We ran DFT-PBEsol on rhombohedral perovskite KNbO3 ((11-20) plane strained biaxially by +1%) and found that its calculated band gap is 2.20 eV.
We ran evGW0@r2SCAN on the beryllium cadmium selenide BeCdSe2 (I-42d, no. 122) and found that its calculated band gap is 3.23 eV.
We ran DFT-HSE06 on VTaCN (P31m, no. 157) and found that its calculated band gap is 0.00 eV.
When SbAsTe3 (Cm, no. 8) is calculated with r2SCAN+D3(BJ), the calculated band gap is 0.42 eV.
When the barium nickel nitride Ba2NiN2 (Fmmm, no. 69) is calculated with DFT-HSE06, the calculated band gap is 1.55 eV.
When the lithium yttrium palladium silicide LiYPdSi (F-43m, no. 216) is calculated with DFT-HSE06, the calculated band gap is 0.71 eV.
When In3Al2P2Sb3 (R3m) (on the lattice of In3Ga2P2Sb3) is calculated with DFT-HSE06, the calculated band gap is 0.29 eV.
We ran DD-RSH-CAM on RbBrF2 (R-3m, no. 166) (cell parameters taken from KBrF2) (remark: doubtful: a control may not isolate what it is meant to, or may not be quite as described) and found that its calculated band gap is 7.63 eV.
When FrRuCl2F4 (P-1) is calculated with HSE12 (remark: not the ground state), the calculated band gap is 2.96 eV.
We ran DFT-HSE06 on the yttrium niobium oxide YNbO4 (P2/c, no. 13) and found that its calculated band gap is 4.97 eV. When YNbO4 (monoclinic fergusonite, C2/c) is measured, the band gap is 4.55 eV (powder, UV-vis diffuse reflectance).
When the magnesium mercury beryllium sulfide Mg2HgBe2S5 (I-4m2, no. 119) (external pressure of 1.5 GPa) is calculated with DFT-r2SCAN, the calculated band gap is 2.56 eV.
When intermetallic Y4CuZn2Al (R-3m, no. 166) is calculated with DFT-HSE06, the calculated band gap is 0.00 eV.
We ran DFT-PBEsol on ZrTaWMo (Pm) and found that its calculated band gap is 0.00 eV.
When SnZrSiGeO7 (P1, no. 1) is calculated with TASK, the calculated band gap is 4.23 eV.
When Cd4Zn2Se5Te (P3m1, no. 156) (external pressure of 2 GPa) is calculated with DFT-HSE06, the calculated band gap is 0.78 eV.
When intermetallic Ag3Al (I4/mmm, no. 139) is calculated with SCAN, the calculated band gap is 0.00 eV.
When the barium tin oxide Ba3Sn2O7 (Cmmm, no. 65) ((001) plane strained biaxially by -1%) is calculated with DFT-HSE06, the calculated band gap is 3.50 eV.
We ran WC on the lutetium rhodium germanide Lu2Rh3Ge (R-3m, no. 166) and found that its calculated band gap is 0.00 eV.
When WMo3 (Immm) is calculated with DFT-r2SCAN, the calculated band gap is 0.00 eV.
When ordered Sc0.75Al0.25N (Pm-3m, no. 221) (external pressure of 4 GPa) is calculated with LC-ωPBE, the calculated band gap is 6.29 eV.
We ran HSE12s on the zirconium titanium selenide ZrTi2Se6 (R-3, no. 148) (ε_biax = +4.5% in the (0001) plane, all other strains zero) and found that its calculated band gap is 0.75 eV.
We ran RS-DDH on K3Rh3Te5Se (Cm, no. 8) and found that its calculated band gap is 0.96 eV.
When LiPbTeF (P4/nmm, no. 129) (external pressure of 6 GPa) is calculated with HSE12s, the calculated band gap is 1.53 eV.
When the barium arsenide BaAs3 (P21/c, no. 14) is calculated with DD-RSH-CAM+SOC, the calculated band gap is 1.56 eV.
When intermetallic RuRhAu2 (I-4m2, no. 119) is calculated with r2SCAN+SOC, the calculated band gap is 0.00 eV.
When the vanadium tin oxide VSn3O8 (Immm, no. 71) is calculated with HSEsol, the calculated band gap is 2.98 eV.
We ran HSE06+D3(BJ) on NbSiSe (P4/nmm, no. 129) and found that its calculated band gap is 0.00 eV.
We ran DFT-HSE06 on the potassium barium vanadium oxide KBaV2O6 (Fm-3m, no. 225) and found that its calculated band gap is 0.00 eV.
We ran DFT-HSE06 on ordered Ga0.25Al0.75P0.75Sb0.25 (Amm2, no. 38) and found that its calculated band gap is 1.01 eV.
When the bismuth indium selenide BiInSe3 (R3m, no. 160) is calculated with rVV10, the calculated band gap is 0.58 eV. Experimentally, BiInSe3 (alloy, R-3m) has a band gap of 0.85 eV (film, optical).
When intermetallic MgLaAg2Zn2 (P-3m1, no. 164) is calculated with DFT-HSE06, the calculated band gap is 0.00 eV.
We ran AM05 on intermetallic InPb (Fddd, no. 70) and found that its calculated band gap is 0.00 eV. Measurements on InPb (phase not stated) find a band gap of 0 eV (a metal, no gap).